Computed values

Crystal; Symmetry; Case; observed; Method; Result
Pt2CuAl; P4/mmm; -; -; PBEsol; density of electronic states g(E) within roughly 0.4 eV on either side of the Fermi level 0.213 states/eV per atom
ordered Ta0.5Nb0.5Ge2; C2/m, No. 12; -; -; PBEsol; lowest ω_opt(Γ) (< 0 if imaginary) 132.9 cm⁻¹
SrMgPd2(11-20) surface; R-3m, No. 166; 13.5 Å thin film; -; PBEsol; density of electronic states g(E) within roughly 0.2 eV on either side of the Fermi level 0.455 states/eV per atom
UPtGe; Imm2, No. 44; -; volume = 19.36 Å³/atom (diffraction); PBEsol; average volume per atom 18.7 Å3/atom